Calculated properties

Within rVV10, CsSbSe2 (P21/c) is found to have an atomic volume of 36 Å³/atom. Measurements on CsSbSe2 (P21/c) find a volume of 35.65 Å³/atom (diffraction).
trigonal BiTeI (P3m1) was studied in OFR2, where its atomic volume equals 38 Å³/atom.
Within PBE+U, K2AgVS4 (Fddd) is found to have an atomic volume of 27 Å³/atom. Experimentally, K2AgVS4 (Fddd) has a volume of 26.18 Å³/atom (diffraction).
monoclinic ErCl3 (C2/m) was studied in r2SCAN+rVV10, where its atomic volume equals 29 Å³/atom.